Computed values

With SevenNet-0 (machine-learned potential), we obtain for ordered CoGe0.25Si0.75 (R3) (uniaxially strained by +1% along [11-20]) a volume of 11.3 Å³ per atom. Calculations on ZnCaMgO3 (P3m1) with MACE-MPA-0 (machine-learned potential) yield a shear modulus (Hill average) of 13.44 GPa, a Young's modulus (Hill average) of 38.43 GPa, an elastic constant C11 of 135.7 GPa, an elastic constant C12 of 75.37 GPa, an elastic constant C13 of 57.74 GPa and an elastic constant C33 of 169.6 GPa. Calculations on NiSi (F-43m) (at 12 GPa) with SevenNet-0 (machine-learned potential) yield a volume of 15.4 Å³ per atom. Experiment gives NiSi (Pnma) at ambient pressure a volume of 12.15 Å³/atom (diffraction). With TPSS, we obtain for ordered LiTa0.5Nb0.5O3 (R-3) a calculated band gap of 2.97 eV. Calculations on ordered Ga0.25Al0.75P0.5As0.5 (Pm) with DFT (PBE) yield a static permittivity of 11.8. With revTPSS, we obtain for NbCrO4 (I-4m2) (+1% (001) biaxial strain) a net moment of 0.50 μB per atom. Calculations on WSSe (R3m) with GFN1-xTB (tight binding) yield a calculated smallest direct gap of 2.139 eV. Experiment gives WSSe (alloy, P63/mmc) an optical gap of 1.77 eV (1 layer, micro-photoluminescence peak). Calculations on ordered Sn0.125Si0.875C (P3m1) (uniaxially strained by +3% along [11-20], zero transverse strain) with DFT (PBE) yield an energy relative to the unstrained cell of 12.70 meV/atom and a uniaxial stress, positive in tension of 11.86 GPa. Calculations on HfTi2V3N6 (C2/m) (-1% uniaxial strain along [001]) with PET-OMAD-S (machine-learned potential) yield a volume of 9.2 Å³ per atom. Calculations on ordered In0.5Ga0.5Se0.5Te0.5 (Fmmm) with r2SCAN meta-GGA yield a lattice constant a of 6.585 Å, a lattice constant b of 11.76 Å, a lattice constant c of 11.89 Å, a density of 5.645 g/cm³, a mean distance to the nearest neighbour of 2.704 Å and a shortest distance from Ga to its first shell of neighbours of 2.439 Å. Calculations on V2LaGeSi (Imma) with DFT (PBE) yield an energy of formation of -0.36 eV per atom. Calculations on AlNb2C MAX phase with DFT (PBE) yield a volume of 14.7 Å³ per atom. Calculations on PbHgF6 (P4/mmm) with DFT-LDA yield a density of states within about 0.2 eV of the Fermi level of 0.133 states/eV per atom. With GLLB-SC, we obtain for B6N5P (Cm) a calculated band gap of 2.26 eV. Calculations on ordered Ca0.5Ba0.5TiO3 (P4/mmm) with DFT (PBE) (remark: doubtful) yield a hole mass (harmonic mean over directions) of 1.184 m_e. Calculations on AlB2-type HfB2 (+0.8% (0001) biaxial strain) with PW91 yield a lowest optical phonon at the zone centre (negative if imaginary) of 430.0 cm⁻¹. Calculations on GaSe (I4/mcm) with r2SCAN meta-GGA yield a volume of 23.8 Å³ per atom. Experimentally, GaSe (P63/mmc) has a volume of 24.13 Å³/atom (diffraction). Calculations on Zn2Mg (C2/c) with DFT (PBE) yield a calculated band gap of 0.00 eV. Experimentally, Zn2Mg (phase not stated) has a band gap of 0 eV (metallic, no gap). With r2SCAN meta-GGA, we obtain for HfGe2 (Cmcm) a lattice constant a of 3.783 Å, a lattice constant b of 15.00 Å, a lattice constant c of 3.746 Å, a density of 10.12 g/cm³, a mean distance to the nearest neighbour of 2.666 Å and a shortest distance from Ge to its first shell of neighbours of 2.582 Å. In experiments on HfGe2 (Cmcm), a = 3.793 Å (polycrystal, powder X-ray diffraction, on the paper's own axes). With DFT (PBEsol), we obtain for Sn2Cu3Au3 (Amm2) (uniaxially strained by +1.5% along [100]) (remark: doubtful) an energy relative to the unstrained cell of 0.696 meV/atom. With PBE+D3(BJ), we obtain for ZnSiN2 (R3m) (6 GPa) (remark: doubtful) a mean electronic relative permittivity of 5.792. Calculations on ordered Hg0.5Zn0.5Se (R3m) with Stillinger-Weber (force field) yield a volume of 25.3 Å³ per atom. With DFT (PBEsol), we obtain for cubic CdKF3 a volume of 16.8 Å³ per atom. In the lab, CdKF3 (Pnma) shows a volume of 16.13 Å³/atom (diffraction). With DFT (PBEsol), we obtain for Al2GaN3 (Cm) (+1.5% (010) biaxial strain) a volume of 11.0 Å³ per atom.